{"formula": "Ti2RuSi2 (titanium ruthenium silicide)", "sg": "Immm, #71", "case": "under biaxial strain of +1.6% in the (001) plane, other dimensions fixed", "xc": "GGA-PBEsol", "lowest zone-center optical phonon frequency (negative if imaginary) [cm^-1]": 143.9}
{"formula": "intermetallic Pd3In", "sg": "Pm-3m, #221", "case": "uniaxially strained by +0.8% along [110]", "xc": "HSE06", "lowest zone-center optical phonon frequency (negative if imaginary) [cm^-1]": 113.8}
{"formula": "intermetallic CaCu2", "sg": "Imma, #74", "xc": "MACE-MPA-0 (machine-learned potential)", "lowest zone-center optical phonon frequency (negative if imaginary) [cm^-1]": 91.95}
{"formula": "BaZn3O4 (barium zinc oxide)", "sg": "Cmmm, #65", "xc": "MACE-MPA-0 (machine-learned potential)", "lowest zone-center optical phonon frequency (negative if imaginary) [cm^-1]": -30.00}
{"formula": "intermetallic FeAl", "sg": "Imma, #74", "case": "(001) biaxial strain, ε = +3%", "xc": "GGA-PBEsol", "lowest zone-center optical phonon frequency (negative if imaginary) [cm^-1]": 156.2}
{"formula": "Sn2C (tin carbide)", "sg": "Fm-3m, #225", "xc": "PBEsol+SOC", "lowest zone-center optical phonon frequency (negative if imaginary) [cm^-1]": -79.29}
{"formula": "intermetallic Nb6WAl", "sg": "Pm-3, #200", "xc": "GGA-PBEsol", "lowest zone-center optical phonon frequency (negative if imaginary) [cm^-1]": 116.8, "electron-phonon mass enhancement parameter λ": 0.579, "300 K electron mean free path [nm]": 2.973}
{"formula": "Zn2TiO4 (zinc titanium oxide)", "sg": "Imma, #74", "xc": "HISS", "lowest zone-center optical phonon frequency (negative if imaginary) [cm^-1]": 65.99}
{"formula": "CaSb2S3O", "sg": "Cm, #8", "xc": "GGA-PBEsol", "lowest zone-center optical phonon frequency (negative if imaginary) [cm^-1]": -78.79, "average ε∞": 7.473, "direction-averaged n(0)": 2.734}
{"formula": "Al5AsSb4", "sg": "R3m", "case": "+1.5% shear strain between [0001] and [11-20]", "xc": "GGA-PBEsol", "lowest zone-center optical phonon frequency (negative if imaginary) [cm^-1]": 36.89}
{"formula": "Pb4SSe2Te", "sg": "R3m, #160", "xc": "r²SCAN", "lowest zone-center optical phonon frequency (negative if imaginary) [cm^-1]": 17.31}
{"formula": "Y2ScInN4 (yttrium scandium indium nitride)", "sg": "Cmmm, #65", "case": "at p = 2 GPa", "xc": "GGA-PBEsol", "lowest zone-center optical phonon frequency (negative if imaginary) [cm^-1]": 91.67}
{"formula": "KCa2InBr6", "sg": "R3", "case": "on the lattice of KSr2InBr6", "xc": "r²SCAN", "lowest zone-center optical phonon frequency (negative if imaginary) [cm^-1]": 28.06, "average ε∞": 2.950, "direction-averaged n(0)": 1.717, "optical birefringence (extraordinary minus ordinary)": -0.014}
{"formula": "Al5P3NSb", "sg": "R3m, #160", "xc": "PET-OMat-S (machine-learned potential)", "lowest zone-center optical phonon frequency (negative if imaginary) [cm^-1]": 49.49}
{"formula": "intermetallic Zr2AuCu", "sg": "P4/mmm, #123", "xc": "GGA-PBEsol", "lowest zone-center optical phonon frequency (negative if imaginary) [cm^-1]": 59.63}
{"formula": "ordered Mo3Ge0.5Si0.5", "sg": "Pm-3, #200", "xc": "GGA-PBEsol", "lowest zone-center optical phonon frequency (negative if imaginary) [cm^-1]": 142.1, "electron-phonon mass enhancement parameter λ": 0.431, "300 K electron mean free path [nm]": 7.119}
{"formula": "B3 BeTe", "case": "under +2.25% shear between [110] and [001]", "xc": "r²SCAN", "lowest zone-center optical phonon frequency (negative if imaginary) [cm^-1]": 447.2, "average ε∞": 6.885, "direction-averaged n(0)": 2.624, "lab value": "unstrained BeTe (F-43m): electronic permittivity 6.9, refractive index 2.65 (at 589 nm)"}
{"formula": "rhombohedral graphite (C)", "sg": "R-3m", "xc": "optB88-vdW", "lowest zone-center optical phonon frequency (negative if imaginary) [cm^-1]": 843.1}
{"formula": "K3Cu3P2 (potassium copper phosphide)", "sg": "R-3m, #166", "case": "at p = 2 GPa", "xc": "r²SCAN", "lowest zone-center optical phonon frequency (negative if imaginary) [cm^-1]": 93.30}
{"formula": "GaAl5N6 (gallium aluminum nitride)", "sg": "P31m, #157", "xc": "r²SCAN", "lowest zone-center optical phonon frequency (negative if imaginary) [cm^-1]": 212.7, "κl,avg (300 K) [W/(m K)]": 128.9, "in-plane (⊥ c) lattice thermal conductivity at 300 K [W/(m K)]": 126.3, "κL,c(300 K) [W/(m K)]": 133.9, "average κL at 300 K (isotopically pure) [W/(m K)]": 132.9}
{"formula": "intermetallic Nb8In", "sg": "Fmmm, #69", "xc": "SevenNet-l3i5 (machine-learned potential)", "lowest zone-center optical phonon frequency (negative if imaginary) [cm^-1]": 61.36}
{"formula": "Ga2AlN2As", "sg": "Imm2, #44", "xc": "SevenNet-0 (machine-learned potential)", "lowest zone-center optical phonon frequency (negative if imaginary) [cm^-1]": 96.11}
{"formula": "ordered Sr0.25Ba0.75S", "sg": "P4/mmm, #123", "xc": "PET-OMAD-S (machine-learned potential)", "lowest zone-center optical phonon frequency (negative if imaginary) [cm^-1]": 43.90}
{"formula": "Sc4Ta4Sn3Ge (scandium tantalum tin germanide)", "sg": "I4mm, #107", "xc": "r²SCAN", "lowest zone-center optical phonon frequency (negative if imaginary) [cm^-1]": 68.00}
{"formula": "LaMgNi2Ga2", "sg": "P-3m1", "xc": "HSEsol", "lowest zone-center optical phonon frequency (negative if imaginary) [cm^-1]": 103.5}
{"formula": "Mg5SeTe4", "sg": "I-4m2", "xc": "MACE-MPA-0 (machine-learned potential)", "lowest zone-center optical phonon frequency (negative if imaginary) [cm^-1]": 38.18}
{"formula": "Ga2GeSe", "sg": "I-42d, #122", "case": "at p = 8 GPa", "xc": "GGA-PBEsol", "lowest zone-center optical phonon frequency (negative if imaginary) [cm^-1]": 42.90}
{"formula": "intermetallic Ba5In", "sg": "P4/mmm, #123", "case": "under biaxial strain of +2.4% in the (100) plane, other dimensions fixed", "xc": "r²SCAN", "lowest zone-center optical phonon frequency (negative if imaginary) [cm^-1]": 18.76}
{"formula": "Be2Si2PBi3", "sg": "C2, #5", "xc": "PET-OMat-S (machine-learned potential)", "lowest zone-center optical phonon frequency (negative if imaginary) [cm^-1]": 64.47}
{"formula": "intermetallic VW7", "sg": "P4/mmm, #123", "xc": "PET-OMAD-S (machine-learned potential)", "lowest zone-center optical phonon frequency (negative if imaginary) [cm^-1]": 125.7}
{"formula": "ZnAlAsSe", "sg": "R3m, #160", "xc": "SevenNet-0+D3(BJ) (machine-learned potential)", "lowest zone-center optical phonon frequency (negative if imaginary) [cm^-1]": 66.75}
{"formula": "Cu3Au-type PtCu3", "case": "(001) biaxial strain, ε = +1.2%", "xc": "r²SCAN", "lowest zone-center optical phonon frequency (negative if imaginary) [cm^-1]": 133.5}